First-principles data

* calcium ferrite-type CaAl₂O₄: r²SCAN shear modulus 137 GPa, Young's modulus 337 GPa
* monoclinic Sr₅Si₂N₆ (C2/c, #15): r²SCAN shear modulus 42 GPa, Young's modulus 108 GPa
* rhombohedral Tm₆IO₁₂ (R3̄, #148): r²SCAN shear modulus 77 GPa, Young's modulus 200 GPa
* NiAs-type NiBi (P63/mmc): PBEsol shear modulus 43 GPa, Young's modulus 114 GPa
* trigonal Mg₄Bi₂O₉ (P3̄c1, #165): r²SCAN shear modulus 77 GPa, Young's modulus 195 GPa
* monoclinic CsLiSO₃·2H₂O (Cm, #8): r²SCAN shear modulus 10 GPa, Young's modulus 27 GPa
* orthorhombic VCdO₃ (Pnma, #62): r2SCAN+U shear modulus 34 GPa, Young's modulus 92 GPa
* triclinic Cr₃Sr₅F₁₉ (P1, #1): r²SCAN shear modulus 23 GPa, Young's modulus 60 GPa
* Fe3Ni (P4/mmm): r²SCAN shear modulus 82 GPa, Young's modulus 214 GPa
* tetragonal Ag₅La₄Ba (P4/mmm, #123): r²SCAN shear modulus 17 GPa, Young's modulus 44 GPa
* tetragonal BeCdGe₂N₄ (I4̄, #82): r²SCAN shear modulus 99 GPa, Young's modulus 251 GPa
* AlSb (F-43m): r2SCAN+rVV10 shear modulus 32 GPa, Young's modulus 81 GPa; vs experiment: shear modulus = 31.9 GPa, Young's modulus = 79.4 GPa (zincblende, isotropic polycrystal average)
* BaPd2In (Pmmn): LDA shear modulus 20 GPa, Young's modulus 53 GPa
* orthorhombic Cd₂HgSe₂S (Cmc2₁, #36): r2SCAN+rVV10 shear modulus 14 GPa, Young's modulus 38 GPa
* tetragonal Ir₄Mn (I4/m, #87): PBEsol shear modulus 207 GPa, Young's modulus 513 GPa
* cubic InBaO₃ (Pm3̄m, #221): r²SCAN shear modulus 46 GPa, Young's modulus 122 GPa
* monoclinic AlGa₂Fe₆ (C2/m, #12): r²SCAN shear modulus 57 GPa, Young's modulus 152 GPa
* monoclinic In₄Co₂Zr₄Sb (P2/m, #10): r²SCAN shear modulus 57 GPa, Young's modulus 145 GPa
* half-Heusler titanium cobalt antimonide (F4̄3m, #216): r²SCAN shear modulus 85 GPa, Young's modulus 215 GPa; vs experiment: Young's modulus = 196 GPa (sound velocities)
* tetragonal ordered Ba₀.₅Ca₀.₅Te₂ (P4/nbm, #125): r²SCAN shear modulus 20 GPa, Young's modulus 51 GPa
* Ruddlesden-Popper Fe₂Sr₃O₆: r2SCAN+U shear modulus 60 GPa, Young's modulus 155 GPa
* hexagonal NaK₂As (P6₃/mmc, #194): r²SCAN shear modulus 12 GPa, Young's modulus 29 GPa
* hexagonal GaFe₃Ge₂ (P6/mmm, #191): r²SCAN shear modulus 78 GPa, Young's modulus 194 GPa
* tetragonal iron digermanide (FeGe₂) (I4/mcm, #140): r²SCAN shear modulus 88 GPa, Young's modulus 212 GPa